Simulation summary

ordered Sn0.5Si0.25Ge0.25O2 in Immm, No. 71, biaxial ε_∥ = +3%, (001) plane by PBE0@PBE => calculated minimum direct energy gap 2.765 eV
ordered CdS0.5Se0.5 in P3m1, No. 156 by DFT-PBE => formation energy -0.64 eV per atom
Fe3Co5 in Pmm2 by MEAM (force field) => minimum optical phonon frequency ω_min at the Γ point (imaginary modes negative) 94.13 cm-1
SbInSe2Te in R3m, No. 160 by PBE+D3(BJ) => volume 27.5 A^3/atom
ordered Ba0.5Sr0.5MnO3 in Fm-3m, No. 225 by DFT-PBEsol (remark: not the ground state) => density 6.345 g cm⁻³, mean nearest-neighbor separation 2.076 angstrom, unit cell dimension a 7.669 angstrom, mean bond length between the Mn site and its 6 nearest neighbours 1.917 angstrom
ordered Sn0.125Si0.875C in Pm, No. 6 by DFT-PBE => hole effective mass (harmonic mean over directions) 0.646 m0
willemite-II Si3N4, 15 GPa by PET-OMat-S (machine-learned potential) => volume 9.2 A^3/atom; vs measured: Si3N4 (P63/m) at ambient pressure: volume = 10.39 Å³/atom (150 K, diffraction)
SbB7N8 in Imm2, No. 44 by DFT (LDA) (remark: doubtful: it includes the strain energy of another functional's geometry) => formation energy -0.54 eV per atom
ordered Zr0.5Hf0.5O2 in P-4m2, No. 115, biaxial ε_∥ = +1%, (001) plane by DFT-PBEsol => calculated minimum direct energy gap 4.106 eV
Ge3Si in P-3m1, +2% biaxial strain in the (11-20) plane by Tersoff (force field) (remark: without LO-TO splitting) => highest phonon wavenumber at q = 0 (without LO–TO splitting) 418 cm-1
Hf3VCN3 in Amm2 by DFT-PBE => calculated bandgap energy 0.00 eV
CdZn4Se5 in I-4m2, -1% uniaxial strain along [001] by DFT-PBE => volume 24.7 A^3/atom
LaMn5P3 in Cmcm, No. 63 by DFT-PBE => formation energy -0.70 eV per atom
LiRh2Sn in Fm-3m, No. 225 by WC => N(E) within ~0.2 eV of E_F 0.304 states/eV per atom, ⟨v_F⟩ 7.286 10⁵ m/s
SiC in F-43m, on the lattice of GeC by MACE-MPA-0 (machine-learned potential) => VRH shear modulus G 129.8 GPa, polycrystalline Young's modulus (Hill) 270.8 GPa, C11 224.9 GPa, C12 35.85 GPa, C44 160.4 GPa, Poisson's ratio (Voigt–Reuss–Hill average) 0.043; vs measured: unstrained SiC (cubic, F-43m): C11 = 390 GPa; unstrained SiC (zinc blende (3C, beta), F-43m): C12 = 142 GPa (quoted earlier experiment); unstrained SiC (β, F-43m): shear modulus = 186 GPa, Young's modulus = 400 GPa (ceramic), C44 = 256 GPa (single crystal, 298 K), Poisson's ratio = 0.19
Ru2CoNiSi8 in R3m, No. 160, 12 GPa by DFT-PBEsol => N(E) within ~0.4 eV of E_F 0.324 states/eV per atom